According to HSE06@PBE, PbSnSe2 (R-3m) (remark: doubtful: the step to a band edge, which was taken from another method's bands, may not hold here) has a calculated Eg of 0.00 eV.
According to r2SCAN, the (001) surface plane of rock-salt MgO (t_film = 4.2 Å) has a surface energy per unit area of 1.10 J m⁻². Experimentally, it has a surface energy of 1.2 J/m² (rock-salt, (001) face).
According to vdW-DF, the (001) surface plane of CoCuTe₄ (P2₁/c) (t_film = 6.3 Å) (remark: doubtful: it includes the strain energy of another functional's geometry) has a surface energy per unit area of 0.18 J m⁻².
At the r2SCAN level, Sn substituting for As in Th4AsP3 (Im-3m) (1 in 4) shows an energy of substitution of 2.53 eV.
At the PBEsol level, Sb substituting for Si (site 3 of 3) in VSi₅C₆ (P4̄m2) (with 20% antimony) shows a lattice parameter along the a axis of 3.169 angstrom, a c of 13.60 angstrom, a ⟨dNN⟩ (dopant site, 4-fold coordination) of 2.122 angstrom and an atomic volume change ΔΩ/Ω0 of 8.108 %.
According to r2SCAN, Al₆P₂As₃Sb (Cm) has a directionally averaged hole effective mass (harmonic mean) of 0.355 mₑ.
According to LDA, a sheet of SnGeS2Se2 (Pm) (2 layers) (remark: doubtful: the gap is so narrow that the bands may be crossed or inverted) has a calculated Eg of 0.11 eV.
According to PBE0, a neutral H interstitial in rutile MnF2 (P42/mnm) (24-atom cell) (remark: doubtful) has a largest local spin magnetic moment μ_spin of 4.631 Bohr magnetons.
At the PBEsol level, a two-dimensional crystal of ordered Sb₂Se₀.₅S₂.₅ shows an avg. NN distance rNN of 2.508 angstrom, a geometric thickness (center to center of the outermost atoms) of 6.561 angstrom, a lattice parameter along the a axis of 3.796 angstrom, a lattice parameter b of 13.90 angstrom, an average distance between each S atom and its closest neighbour of 2.499 angstrom and an average distance between each Se atom and its closest neighbour of 2.621 angstrom.
According to PBEsol, Hf₂P₂S (P3̄m1) has a calculated Eg of 0.00 eV.
At the PW91 level, CoNiGeSi (Pmn21) shows a calculated Eg of 0.00 eV.
At the LDA level, the (112̄0) surface plane of AgCrTe₂ (R3m) (t_film = 6.2 Å) shows a largest local spin magnetic moment μ_spin of 3.584 Bohr magnetons.
According to PBE0@PBE, ordered Si₀.₆₂₅Ge₀.₃₇₅ (P4̄3m) has a calculated maximum bandgap in the neighbourhood of the Fermi energy of 1.621 eV and a calculated electronic gap between occupied and empty levels of 1.621 eV.
According to HSE06, the (110) surface plane of rock-salt CsF (Fm3̄m) (t_film = 17.1 Å) has a calculated Eg of 5.73 eV. Measurements on bulk CsF (Fm-3m) find a band gap of 9.9 eV.
At the HSE06@PBE level, the (001) surface of Pb3Se2Te (Immm) (19.8 Å film) shows an E_vac − E_VBM of 4.66 eV.
At the PBE level, Nb substituting for Ta in Sr₂TiTaO₆ (I4/m) (1/4 substitution) (remark: doubtful: it includes the strain energy of another functional's geometry) shows an energy of substitution of 0.42 eV.